Na4HF3 (space group Pm-3m, cubic) by AM05 → calculated smallest direct gap 5.338 eV
Zn3MgO4 (space group Cmmm, orthorhombic) by HSE06 → calculated smallest direct gap 3.124 eV; vs experimental value: Mg0.25Zn0.75O (alloy, wurtzite, P63mc): band gap = 3.8 eV (film, 300 K, optical absorption)